We ran MACE-MPA-0 (machine-learned potential) on TaVSi₂ in R-3m (remark: without LO-TO splitting) and found that its highest Γ-point phonon frequency is 342 cm^-1.

When Mg₄ZrN₄ in P-43m (+1% biaxial strain in the (001) plane) is calculated with DFT (PBE) (remark: without LO-TO splitting), the highest Γ-point phonon frequency is 634 cm^-1.

We ran DFT (PBE) on magnesium silicon nitride in R-3m (remark: without LO-TO splitting) and found that its highest Γ-point phonon frequency is 753 cm^-1. When MgSiN2 (wurtzite-derived orthorhombic, Pna21) is measured, the highest zone-centre phonon is 1026 cm⁻¹ (powder, Raman).

When Sc₂GaAlO₆ in P-6m2 is calculated with DFT (PBEsol) (remark: without LO-TO splitting), the highest Γ-point phonon frequency is 740 cm^-1.

When Sr2PbO4-type cadmium orthostannate is calculated with SevenNet-l3i5 (machine-learned potential) (remark: without LO-TO splitting), the highest Γ-point phonon frequency is 562 cm^-1.

When CuI in P4/nmm (+1% uniaxial strain along [110]) is calculated with PBE+D3(BJ) (remark: without LO-TO splitting), the highest Γ-point phonon frequency is 159 cm^-1. Experiment gives unstrained CuI (F-43m) a highest zone-centre phonon of 126 cm⁻¹ (300 K, inelastic neutron scattering).

We ran DFT (PBEsol) on bismuth-I (+0.75% biaxial strain in the (0001) plane) (remark: without LO-TO splitting) and found that its highest Γ-point phonon frequency is 97 cm^-1. When unstrained Bi (rhombohedral, R-3m) is measured, the highest zone-centre phonon is 90 cm⁻¹ (single crystal, 300 K, Raman scattering).

We ran PET-OMat-S (machine-learned potential) on silicon in C2/m (-0.8% biaxial strain in the (001) plane) (remark: without LO-TO splitting) and found that its highest Γ-point phonon frequency is 526 cm^-1. When unstrained Si (Fd-3m) is measured, the highest zone-centre phonon is 520 cm⁻¹ (Raman scattering).

When Rb₅AgTe₃ in P-62m (on the lattice of K5AgTe3) is calculated with PET-OMat-S (machine-learned potential) (remark: without LO-TO splitting), the highest Γ-point phonon frequency is 139 cm^-1.

When ScNbFe₄ in F-43m is calculated with SevenNet-0 (machine-learned potential) (remark: without LO-TO splitting), the highest Γ-point phonon frequency is 329 cm^-1.

We ran DFT (PBE) on Mg₂ZnSTe₂ in P3m1 (remark: without LO-TO splitting) and found that its highest Γ-point phonon frequency is 355 cm^-1.

We ran EAM (force field) on Fe₃CoPt₂ in P3m1 (remark: without LO-TO splitting) and found that its highest Γ-point phonon frequency is 291 cm^-1.

We ran PET-OMat-S (machine-learned potential) on TaMnSi in P-62m (remark: without LO-TO splitting) and found that its highest Γ-point phonon frequency is 443 cm^-1.

We ran EAM (force field) on Pt3Au5 in P4mm (remark: without LO-TO splitting) and found that its highest Γ-point phonon frequency is 137 cm^-1.

We ran SevenNet-l3i5 (machine-learned potential) on Sc₂GaN₃ in P-3m1 (at 3 GPa) (remark: without LO-TO splitting) and found that its highest Γ-point phonon frequency is 669 cm^-1.

We ran PBE+D3(BJ) on rock-salt zinc(II) oxide (remark: without LO-TO splitting) and found that its highest Γ-point phonon frequency is 235 cm^-1. Experiment gives ZnO (P63mc) a highest zone-centre phonon of 552 cm⁻¹ (the silent B1 mode, at 10 K, by inelastic neutron scattering, on a single crystal).